{"formula": "Ca2 O1", "sg": "No. 166", "xc": "PBE+D3(BJ)", "volumetric mass density [g/cm^3]": 2.535, "mean nearest-neighbour distance [angstrom]": 2.452, "a [angstrom]": 3.516, "length of lattice vector c [angstrom]": 17.65, "mean distance d_avg of the 6 nearest atoms from the O site [angstrom]": 2.452}
{"formula": "Cu1 W1", "sg": "No. 123", "xc": "DFT (PBE)", "volumetric mass density [g/cm^3]": 14.56, "mean nearest-neighbour distance [angstrom]": 2.645, "a [angstrom]": 2.645, "length of lattice vector c [angstrom]": 4.032, "mean distance d_avg of the 14 nearest atoms from the Cu site [angstrom]": 2.861}
{"formula": "Ag1 Br2 Na1", "sg": "No. 156", "xc": "r2SCAN meta-GGA", "volumetric mass density [g/cm^3]": 4.800, "mean nearest-neighbour distance [angstrom]": 2.920, "a [angstrom]": 4.164, "length of lattice vector c [angstrom]": 20.09, "mean distance d_avg of the 6 nearest atoms from the Br site [angstrom]": 2.930}
{"formula": "CoF2 (cobalt difluoride)", "sg": "No. 136", "lab value": "density = 4.46 g/cm³ (tetragonal), a = 4.7, c = 3.18 Å (rutile)", "xc": "DFT (PBEsol)", "volumetric mass density [g/cm^3]": 4.697, "mean nearest-neighbour distance [angstrom]": 1.993, "a [angstrom]": 4.652, "length of lattice vector c [angstrom]": 3.166, "mean distance d_avg of the 6 nearest atoms from the Co site [angstrom]": 2.029}
{"formula": "Na1 Nb1 S2", "sg": "No. 194", "lab value": "a = 3.366, c = 14.52 Å (diffraction)", "xc": "DFT (PBE)", "volumetric mass density [g/cm^3]": 4.149, "mean nearest-neighbour distance [angstrom]": 2.587, "a [angstrom]": 3.426, "length of lattice vector c [angstrom]": 14.18, "mean distance d_avg of the 7 nearest atoms from the S site [angstrom]": 2.724}
{"formula": "C4 Ge1 Pb5", "sg": "No. 160", "xc": "rev-vdW-DF2", "volumetric mass density [g/cm^3]": 8.978, "mean nearest-neighbour distance [angstrom]": 2.356, "a [angstrom]": 3.862, "length of lattice vector c [angstrom]": 49.69, "mean first-shell distance at the Pb site [angstrom]": 2.341}
{"formula": "α-quartz GeO2", "sg": "P3221", "lab value": "density = 4.2797 g/cm³ (α-quartz type, 299 K, X-ray density), a = 4.987, c = 5.652 Å (α-quartz type, 299 K)", "xc": "DFT (PBE)", "volumetric mass density [g/cm^3]": 4.032, "mean nearest-neighbour distance [angstrom]": 1.766, "a [angstrom]": 5.088, "length of lattice vector c [angstrom]": 5.766, "mean distance d_avg of the 4 nearest atoms from the Ge site [angstrom]": 1.768}
{"formula": "Al1 Ga1 O3", "sg": "No. 146", "xc": "DFT (PBEsol)", "volumetric mass density [g/cm^3]": 5.258, "mean nearest-neighbour distance [angstrom]": 1.887, "a [angstrom]": 4.890, "length of lattice vector c [angstrom]": 26.48}